Calculated properties

## Co6ZnGaSi4 (P6/mmm)
DFT-r2SCAN results
magnetization M: 0.2 μB/atom

## double perovskite Ba2ErBiO6
DFT-r2SCAN results
magnetization M: 0.3 μB/atom

## IrCoCuAl (F-43m)
SOGGA11 results
magnetization M: 0.3 μB/atom

## TaZrCrRu (P4mm)
BEEF-vdW results
magnetization M: 0.2 μB/atom

## FeOsRhGe (F-43m)
DFT-PBEsol results
magnetization M: 1.0 μB/atom

## Sc2NbVO7 (Cm)
LAK results
magnetization M: 0.2 μB/atom

## Hf2VTiN4 (Pmm2), in the Hf2ZrTiN4 lattice
optB86b-vdW results
magnetization M: 0.1 μB/atom

## TaV3CN3 (P4mm), on the lattice of TaNb3CN3
DFT-PBEsol results
magnetization M: 0.1 μB/atom

## FeTaF6 (Fm-3m)
WC results
magnetization M: 0.4 μB/atom

## DyCoSi3 (I4mm)
DFT-PBEsol results
magnetization M: 0.9 μB/atom

## AgFeSb (P4/nmm)
DFT-PBEsol results
magnetization M: 0.8 μB/atom

## MnPt5 (Cmmm), -2% biaxial strain in the (010) plane
r2SCAN+rVV10 results
magnetization M: 0.9 μB/atom

## TiFeCoSi (F-43m)
MS-B86bl results
magnetization M: 0.2 μB/atom
observed: saturation moment per atom = 0.3108 μB (magnetometry)

## PtNi2Al (I-4m2)
DFT (LDA) results
magnetization M: 0.0 μB/atom

## ordered V3Al0.5Ga0.5 (Pm-3), in the V6AlSn lattice
PBEsol+SOC results
magnetization M: 0.3 μB/atom

## iron monoboride (Pnma), in the VB lattice
r2SCAN+rVV10 results
magnetization M: 1.2 μB/atom
observed: unstrained FeB (Pnma): saturation moment per atom = 0.56 μB (extrapolated to 0 K)

## BaCo2F6 (P-31m), under uniaxial strain of +1.6% in the [11-20] direction
r2SCAN0 results
magnetization M: 0.7 μB/atom

## Ba2Cu2CoO2S2 (I4/mmm), at 12 GPa
DFT-HSE06 results
magnetization M: 0.3 μB/atom

## PrNiB2 (Amm2)
DFT-PBEsol results
magnetization M: 0.0 μB/atom

## Mo2AlNi (Cmmm)
DFT-HSE06 results
magnetization M: 0.2 μB/atom

## CoCuAl2 (P4/mmm), in the TiCuAl2 lattice
DFT-PBEsol results
magnetization M: 0.1 μB/atom

## double perovskite Ba2HoSbO6
OFR2 results
remark: not the ground state
magnetization M: 0.4 μB/atom

## W2CoIr3 (R-3m)
AM05 results
remark: not the ground state
magnetization M: 0.2 μB/atom

## Hf3VN (Pm-3m), in the Hf3TiN lattice
DFT-r2SCAN results
remark: doubtful
magnetization M: 0.3 μB/atom